DFT results

r2SCAN+rVV10 gives Tl4SBr2 in #99 a V/N of 31 Å³/atom.

Measurements on Na5NiO4 (Pbca) find a volume of 13.64 Å³/atom (diffraction). r²SCAN gives Na5NiO4 in #59 a V/N of 14 Å³/atom.

r2SCAN+U gives Ba8Co6Nb2O23 in P1 a V/N of 14 Å³/atom.

r²SCAN predicts that MgCd4TeSe4 in I-4 has a V/N of 29 Å³/atom.

As measured, LiCrS2 (P-3m1) has a volume of 15.57 Å³/atom (diffraction). PBE predicts that LiCrS2 in #166 has a V/N of 16 Å³/atom.

PBE gives KAg2SbSe4 in I222 a V/N of 31 Å³/atom.

Experiment gives NbI5 (P-1) a volume of 37.95 Å³/atom (diffraction). optB86b-vdW gives NbI5 in #12 a V/N of 39 Å³/atom.

r2SCAN+D4 predicts that CS2 in Cmce has a V/N of 26 Å³/atom.

r2SCAN+U predicts that LiNiRuO4 in #13 has a V/N of 11 Å³/atom.

r2SCAN+rVV10 predicts that Rb2TlTaS4 in #40 has a V/N of 30 Å³/atom.

r²SCAN gives KMn3O6 in C2/m a V/N of 12 Å³/atom.

r²SCAN gives UCr2B6 in #71 a V/N of 9 Å³/atom.

r2SCAN+rVV10 gives Ba2TeF2 in #139 a V/N of 26 Å³/atom.

r²SCAN predicts that Li3NiFeO5 in #5 has a V/N of 8 Å³/atom.

r2SCAN+U+rVV10 predicts that Cs3Mo2HBr8 in Cm has a V/N of 33 Å³/atom.

When Ba(BF4)2 (C2/m) is measured, the volume is 12.61 Å³/atom (200 K, diffraction). r2SCAN+rVV10 predicts that Ba(BF4)2 in #12 has a V/N of 12 Å³/atom.

Experiment gives AlTaO4 (C2/m) a volume of 11.73 Å³/atom (diffraction). PBE gives AlTaO4 in #13 a V/N of 10 Å³/atom.

r2SCAN+D4 gives Au5BrCl4 in C2/m a V/N of 26 Å³/atom.

As measured, MnO (Fm-3m) has a volume of 10.99 Å³/atom (diffraction). PBE+U gives rock-salt MnO in Fm-3m a V/N of 11 Å³/atom.

PBE gives Rb4Li2Y3H11 in #107 a V/N of 20 Å³/atom.

Experiment gives KAlSiO4 (P31c) a volume of 14.32 Å³/atom (diffraction). HSE06 gives KAlSiO4 in #159 a V/N of 15 Å³/atom.

In experiments on BiCuS2 (Pnma), the volume is 21.81 Å³/atom (diffraction). r²SCAN gives BiCuS2 in Pnma a V/N of 22 Å³/atom.

In the lab, Ti (P63/mmc) shows a volume of 17.66 Å³/atom (diffraction). r²SCAN predicts that Ti in #191 has a V/N of 17 Å³/atom.

r²SCAN gives AgBiW2O8 in #82 a V/N of 13 Å³/atom.

In the lab, ZnSO4 (Pnma) shows a volume of 11.48 Å³/atom (diffraction). PBE gives ZnSO4 in #82 a V/N of 16 Å³/atom.

PBE predicts that Cs2NaAuI4Cl2 in #14 (no spin) has a V/N of 47 Å³/atom.

r²SCAN predicts that Ta4V8H5 in #187 has a V/N of 11 Å³/atom.

r2SCAN+U+rVV10 gives LiMn2Cl4 in #164 a V/N of 22 Å³/atom.

r2SCAN+rVV10 predicts that ThPa3Sb5 in #193 has a V/N of 27 Å³/atom.

PBE predicts that K4CaSb2 in #166 has a V/N of 51 Å³/atom.

PBE predicts that ScMn2P2 in #139 has a V/N of 13 Å³/atom.

r²SCAN gives TiTaN3 in Pnma a V/N of 10 Å³/atom.